With r2SCAN meta-GGA, we obtain for rhombohedral Li7ZnSi4 (R-3m, No. 166) (pair in the far arrangement) an electronic DOS in a window of about ±0.4 eV centered on the Fermi energy of 0.193 states/eV per atom.

With DFT (PBEsol), we obtain for a Nb atom occupying a Ti lattice site (site 3 of 3) in monoclinic ordered Hf0.25Ti0.75Si (Pm, No. 6) (Nb doping level: 8.33%) an electronic DOS in a window of about ±0.4 eV centered on the Fermi energy of 0.380 states/eV per atom.

With PET-MAD-S 1.6 (machine-learned potential), we obtain for a neutral Hf-on-Ti antisite in monoclinic Hf2TiN3 (C2/m, No. 12) (36-atom cell, chemical potentials of the pure elements) an E_f of 0.14 eV.

With PW91, we obtain for the (0001) surface of 2H-elemental silver (19.1-Å-thick slab) an electronic DOS in a window of about ±0.2 eV centered on the Fermi energy of 0.288 states/eV per atom.

With rVV10, we obtain for a two-dimensional (2D) nanosheet of monoclinic AgBP2S6 (C2, No. 5) (2-layer) a mean nearest-neighbour (NN) spacing of 2.058 Å, a vertical distance between the top and bottom atoms of 10.04 Å and an average interlayer distance d of 6.395 Å.

With PET-OMat-S (machine-learned potential), we obtain for a neutral vacancy on the Pb sublattice in tetragonal Pt5InPb (P4/mmm, No. 123) (28-atom cell, chemical potentials of the pure elements) an E_f of 3.20 eV.

Calculations on rock-salt cadmium(II) oxide with PBE+D3 (remark: doubtful: it includes the strain energy of another functional's geometry) yield a ΔHf of -1.05 eV per atom. As measured, it has a formation enthalpy of -258.4 kJ/mol, or -1.339 eV/atom (298 K, Kubaschewski thermochemical tables).

With r2SCAN+D3(BJ), we obtain for a two-dimensional (2D) nanosheet of monoclinic ordered Sb2Se1.5Te1.5 (Pm, No. 6) (2-layer) a cleavage energy Ecl of 0.33 J/m².

Calculations on a neutral vacancy on the Sb sublattice in a sheet of BiSbSeTe2 (periodic cell with 35 atoms) with DFT (PBE) yield an E_vac − EF of 5.28 eV.

With DFT (PBEsol), we obtain for C substituting for N (next to 6 Mo) in Mo3CrN4 (P-6m2) (1 in 16) (remark: doubtful) an electronic DOS in a window of about ±0.4 eV centered on the Fermi energy of 0.536 states/eV per atom.

Calculations on rhombohedral KCuNb2O6 (R32, No. 155) with r2SCAN meta-GGA yield a ρ of 5.369 g cm⁻³, a mean nearest-neighbour (NN) spacing of 2.060 Å, a unit-cell edge length a of 5.421 Å, a c lattice constant of 14.02 Å, an average distance between Cu and its 3 nearest neighbours of 2.134 Å and an average distance between K and its 3 nearest neighbours of 2.542 Å.

Calculations on the (010) surface of Ta2Mo3 (Fmmm) (6.9 Å film) with EAM (force field) yield a surface energy σ of 2.09 J/m².

With r2SCAN meta-GGA, we obtain for rhombohedral In2AlGaO6 (R3, No. 146) (remark: doubtful: it includes the strain energy of another functional's geometry) a ΔHf of -2.18 eV per atom.

With DFT (PBE), we obtain for CuZnS4 (P21/c) a ΔHf of -0.22 eV per atom.

Calculations on tetragonal ordered AlP0.4As0.6 (I-4m2, No. 119) with r2SCAN meta-GGA yield a ΔHf of -0.67 eV per atom.

With DFT (PBE), we obtain for tetragonal silicon(IV) sulfide an incompressibility of 25 GPa.